At the rev-vdW-DF2 level, TaW6Nb in P4/mmm shows a volume of 16.3 Å³/atom.

At the PBEsol level, Zn3HgSe4 in Pmm2 shows a volume of 23.9 Å³/atom.

At the PET-MAD-S 1.6+D3(BJ) (machine-learned potential) level, InSeS in C2/m shows a volume of 23.1 Å³/atom.

According to HSE06, Sc4PtAg3 in P4/mmm has a volume of 19.6 Å³/atom.

At the PBEsol level, Cu2ZnGeTe4 in Ama2 (-0.75% uniaxial strain along [010]) shows a volume of 26.6 Å³/atom.

According to MACE-MPA-0 (machine-learned potential), Ti4CdAg in Pmmn has a volume of 17.8 Å³/atom.

At the r2SCAN level, Ga5N2As3 in R3m shows a volume of 18.0 Å³/atom.

According to optPBE-vdW, ZnAlNSe in R3m has a volume of 16.2 Å³/atom.

At the LDA level, CO2 in Cmce (at 0.5 GPa) shows a volume of 11.2 Å³/atom. Experimentally, CO2 (Pa-3) at ambient pressure has a volume of 14.82 Å³/atom (150 K, diffraction).

According to r2SCAN+rVV10, Hf2ZrPd4Ge2Si2 in Immm has a volume of 16.2 Å³/atom.

According to PBEsol, IrIn2 in Fddd has a volume of 19.6 Å³/atom.

According to rMS-RPBEl, ordered Sn0.75Ge0.25 in I-42d has a volume of 25.2 Å³/atom.

According to PBEsol, MnCo4Fe4 in I4/mmm (remark: doubtful) has a volume of 10.1 Å³/atom.

At the rev-vdW-DF2 level, SnGeSe3 in P-31m shows a volume of 26.0 Å³/atom.

At the GFN1-xTB (tight binding) level, Pb5SnSe6 in P-3m1 (+2% uniaxial strain along [0001]) shows a volume of 25.4 Å³/atom.

According to r2SCAN, Co8Fe4GaSi3 in Pm-3m has a volume of 11.1 Å³/atom.

According to HSE06, scheelite-type BaMoO4 in I41/a (+1.5% biaxial strain in the (001) plane) has a volume of 17.1 Å³/atom. In the lab, unstrained BaMoO4 (I41/a) shows a volume of 16.67 Å³/atom (298 K, diffraction).

At the PET-MAD-S 1.6+D3(BJ) (machine-learned potential) level, MgCdHg2Se4 in R3m shows a volume of 28.2 Å³/atom.

According to GAM, TiCu2Al in Fm-3m has a volume of 13.9 Å³/atom. When it is measured, the volume is 13.66 Å³/atom (diffraction).

According to PBEsol+D3, Mg in I4/mmm has a volume of 22.0 Å³/atom. When Mg (P63/mmc) is measured, the volume is 23.79 Å³/atom (diffraction).

At the rVV10 level, K3Ag3SbAs in R3m (at 6 GPa) shows a volume of 25.1 Å³/atom.

According to SevenNet-l3i5+D3(BJ) (machine-learned potential), ZrS3 in Cmcm (+1.5% uniaxial strain along [001]) has a volume of 20.8 Å³/atom.

According to MACE-MPA-0 (machine-learned potential), Fe5Co5PtNi in Imm2 (+1% biaxial strain in the (001) plane) has a volume of 12.1 Å³/atom.

At the MACE-MPA-0 (machine-learned potential) level, Mo4NbN4 in I4/m shows a volume of 11.1 Å³/atom.